DFT results

1. lithium manganese oxide Li₁₀Mn₂O₇ (P1̄): PBE ΔHf -1.7 eV per atom
2. GdBi2O4F (I-4m2): r²SCAN ΔHf -2.3 eV per atom
3. Th₃P₄ (trithorium tetraphosphide) (I4̄3d): r²SCAN ΔHf -1.6 eV per atom; vs lab value: formation enthalpy -1195.1 kJ/mol (298 K, relative to white phosphorus)
4. Gd2MnFeC4 (P-4m2): r²SCAN ΔHf -0.2 eV per atom
5. nickel osmium silicide NiOsSi (Pnma): r²SCAN ΔHf -0.3 eV per atom
6. manganese ruthenium bromide Mn₂RuBr₇ (C2/m): r²SCAN+U+rVV10 ΔHf -0.9 eV per atom
7. ScTa₂O₆Br (Cmcm): r²SCAN+rVV10 ΔHf -3.0 eV per atom
8. sodium magnesium aluminum fluoride NaMgAlF₆ (Pc): r²SCAN ΔHf -3.7 eV per atom
9. LaCo2 (Cmcm): PBE ΔHf 0.0 eV per atom
10. natrochalcite-type NaCo₂Mo₂O₁₀H₃: r²SCAN+U ΔHf -1.7 eV per atom
11. Rb3CuSnO5 (P21/m): r²SCAN+rVV10 ΔHf -1.5 eV per atom
12. CsFe(CO₃)₂ (R3̄): r²SCANh ΔHf -1.7 eV per atom
13. BaMg(CO₃)₂ (barium magnesium carbonate) (R3̄m): r²SCAN+rVV10 ΔHf -2.4 eV per atom; vs lab value: formation enthalpy -2351 kJ/mol (powder, 298.15 K, temperature dependence of the solubility product)
14. potassium sodium sulfide KNaS (P4/nmm): r²SCAN ΔHf -1.3 eV per atom
15. Ca2MgP2 (Pmc21): HSE06 ΔHf -1.1 eV per atom
16. cesium silver cadmium telluride CsAgCd₃Te₄ (Cm), no spin: r²SCAN+rVV10 ΔHf -0.6 eV per atom
17. MgTaO₃(OH) (Pm): r²SCAN ΔHf -2.7 eV per atom
18. magnesium cadmium telluride Mg₃Cd₂Te₅ (C2): r²SCANh ΔHf -0.9 eV per atom
19. rubidium potassium cadmium oxide Rb₃K₇Cd₃O₈ (Cm): PBEsol ΔHf -1.1 eV per atom
20. MgZrGe (P4/nmm): r²SCAN ΔHf -0.6 eV per atom
21. tantalum vanadium carbide Ta₃VC₄ (Pm3̄m), no spin: r²SCAN ΔHf -0.6 eV per atom
22. TiSe (P63/mmc): PBEsol ΔHf -1.2 eV per atom; vs lab value: TiSe (phase not stated): formation enthalpy -1.15 eV/atom (298.15 K, provisional value, uncertainty 42 kJ/mol, phase homogeneity range uncertain, calorimetry)
23. MgCoNi intermetallic (Cmcm): r²SCAN ΔHf -0.1 eV per atom
24. Eu₂BN₂I (C2/m): r²SCAN ΔHf -1.5 eV per atom